Computed values

crystal	symmetry	system	theory	remark	result	experiment
Ni3S	C2/m	-	MACE-MPA-0 (machine-learned potential)	-	lowest optical phonon frequency at Γ (imaginary shown as negative) 103.1 cm^-1	-
NbSI2	C2	-	rev-vdW-DF2	-	E_f -0.87 eV/atom	-
Hf2AlO5	Cmcm	-	hybrid DFT (HSE06)	-	DOS near EF (about ±0.4 eV) 0.142 states/eV per atom	-
K2ZnSe2	Ibam	using the K2MnSe2 cell parameters	hybrid DFT (HSE06)	-	calculated energy gap 2.98 eV	unstrained K2ZnSe2 (Ibam): band gap = 3.4 eV (powder, diffuse reflectance)
Ti2S3Te	P3m1	at a pressure of 2 GPa	rVV10	-	calculated energy gap 0.00 eV	-
Cu2MnHfS4	I-42m	+1% biaxial strain in the (010) plane	LC-ωPBE	-	magnetic moment 0.00 μ_B/atom	-
IrCu6	R-3m	-	SCAN	doubtful: it includes the strain energy of another functional's geometry	E_f 0.10 eV/atom	-
WIr5Pd2	Fmmm	-	MACE-MPA-0 (machine-learned potential)	-	E_f -0.07 eV/atom	-
Ga5PAs2Sb2	I-4m2	-	DFT (r2SCAN)	-	effective mass of electrons 0.04 m₀	-
V2TaC2	C2/c	-	hybrid DFT (HSE06)	-	θD from elastic constants 571.0 K	-
BeZnSn2As4	I-42m	-	HLE17	-	absorption edge at α = 10 μm⁻¹ 1.674 eV; spectral reflectance at 589 nm 40.70 %; refractive index at 589 nm 3.900; optical extinction coefficient at a wavelength of 589 nm 1.515; refractive index at 193 nm 1.327; optical extinction coefficient at a wavelength of 193 nm 2.350	-
MgHfBi	P4/nmm	-	PET-OMat-S (machine-learned potential)	-	bulk modulus 60 GPa	-